Computed values

CrRb2H5 [P4/mmm] | HSE06 (remark: not the ground state) | cell volume per atom 18.2 Å³ per atom
HgCa2Ge [I4/mmm] | SCAN | cell volume per atom 24.9 Å³ per atom
rock-salt CdS [Fm-3m], +3% axial strain in the [001] direction | PBEsol+D3(BJ) | cell volume per atom 19.2 Å³ per atom; vs experiment: unstrained CdS (F-43m): volume 24.81 Å³/atom (diffraction)
Cd2SeTe [Pmm2] | PET-OMAD-S (machine-learned potential) | cell volume per atom 31.1 Å³ per atom
OsLaNaH6 [F-43m] | HSE06 | cell volume per atom 10.9 Å³ per atom
Al5ScN6 [P-4m2], +1.6% (110) biaxial strain | r2SCAN | cell volume per atom 11.2 Å³ per atom
AlTaZrC [P-3m1] | PET-MAD-S 1.6 (machine-learned potential) | cell volume per atom 15.7 Å³ per atom
SiSe2 [Ibam], P = 6 GPa | optB86b-vdW | cell volume per atom 22.2 Å³ per atom
AlGa3P3Sb [R3m] | GFN1-xTB (tight binding) | cell volume per atom 23.4 Å³ per atom
GaCu5 [Cmmm], +2% (001) biaxial strain | HSEsol | cell volume per atom 11.9 Å³ per atom
TaFe4Pd [F-43m] | HISS | cell volume per atom 13.7 Å³ per atom
alpha-N [Pa-3], P = 1.5 GPa | PBEsol+D3(BJ) | cell volume per atom 17.0 Å³ per atom
In5As4Sb [R3m], at 2 GPa | vdW-DF-C09 | cell volume per atom 29.1 Å³ per atom
Cd5ZnS4Te2 [P1] | r2SCAN | cell volume per atom 27.2 Å³ per atom
ZnCuAs [Cmcm] | r2SCAN+rVV10 | cell volume per atom 16.2 Å³ per atom
Co2SbAsS2 [P21] | LDA | cell volume per atom 14.7 Å³ per atom